Calculated properties

According to optB88-vdW, intermetallic NiRu (R$\bar{3}$m) has a mean density of states in a window of roughly ±0.2 eV centred on E$_{F}$ of 1.356 states/eV per atom and an average Fermi velocity of 3.644 10⁵ m/s.
According to DFT-PBEsol, perovskite MgCNi$_{3}$ (-1% biaxial strain in the (001) plane) has a mean density of states in a window of roughly ±0.2 eV centred on E$_{F}$ of 0.858 states/eV per atom, an isotropically averaged Drude plasma energy of 3.397 eV, a basal-plane Drude plasma energy ħω_p of 3.408 eV, a bare c-axis plasma frequency ω$_{p}$,c of 3.374 eV, a direction-averaged ρλ of 10.93 10⁻¹⁶ Ω m² and a resistivity–mean free path product in the basal plane of 10.95 10⁻¹⁶ Ω m². Measurements on unstrained MgCNi3 (Pm-3m) find a plasma energy of 2.11 eV (polycrystal, 300 K, Drude-Lorentz fit to infrared conductivity).
According to optB88-vdW, A7 Sb (-1% biaxial strain in the (0001) plane) (remark: doubtful) has a mean density of states in a window of roughly ±0.2 eV centred on E$_{F}$ of 0.079 states/eV per atom.
According to AM05, Heusler LuPd$_{2}$Sn has a mean density of states in a window of roughly ±0.2 eV centred on E$_{F}$ of 0.439 states/eV per atom and an average Fermi velocity of 5.816 10⁵ m/s.
According to r²SCAN+SOC, WMoNSi (Pmm2) (on the lattice of WMoCSi) has a mean density of states in a window of roughly ±0.2 eV centred on E$_{F}$ of 0.413 states/eV per atom and an average Fermi velocity of 4.050 10⁵ m/s.
According to revPBE, purple plague (AuAl$_{2}$) (Fm$\bar{3}$m) has a mean density of states in a window of roughly ±0.2 eV centred on E$_{F}$ of 0.301 states/eV per atom and an average Fermi velocity of 10.93 10⁵ m/s.
At the DFT-PBE level, β1-Ni$_{3}$Si (+1.6% uniaxial strain along [111]) (remark: doubtful) shows a mean density of states in a window of roughly ±0.2 eV centred on E$_{F}$ of 0.482 states/eV per atom.
According to SCAN, CSi$_{3}$ (R3m) has a mean density of states in a window of roughly ±0.2 eV centred on E$_{F}$ of 0.152 states/eV per atom and an average Fermi velocity of 6.644 10⁵ m/s.
At the DFT-PBE level, HfC$_{2}$ (hafnium carbide) (P6/mmm) shows a mean density of states in a window of roughly ±0.2 eV centred on E$_{F}$ of 0.278 states/eV per atom and an average Fermi velocity of 8.817 10⁵ m/s.
According to DFT-PBEsol, fcc Pt (-1.6% uniaxial strain along [110]) has a mean density of states in a window of roughly ±0.2 eV centred on E$_{F}$ of 1.761 states/eV per atom, an average Fermi velocity of 4.386 10⁵ m/s, an isotropically averaged Drude plasma energy of 8.936 eV, a direction-averaged ρλ of 3.482 10⁻¹⁶ Ω m², a strain energy E$_{s}$ of 2.515 meV/atom and a tension-positive uniaxial stress of -3.809 GPa. In the lab, unstrained Pt (Fm-3m) shows a plasma energy of 5.15 eV (Drude fit by eye to infrared optical constants).
At the DFT-PBE level, NbMoCSi (P3m1) (on the lattice of WMoCSi) shows a mean density of states in a window of roughly ±0.2 eV centred on E$_{F}$ of 0.705 states/eV per atom and an average Fermi velocity of 2.705 10⁵ m/s.
At the PW91 level, intermetallic PdAgSn$_{2}$ (P$\bar{3}$m1) shows a mean density of states in a window of roughly ±0.2 eV centred on E$_{F}$ of 0.355 states/eV per atom and an average Fermi velocity of 9.905 10⁵ m/s.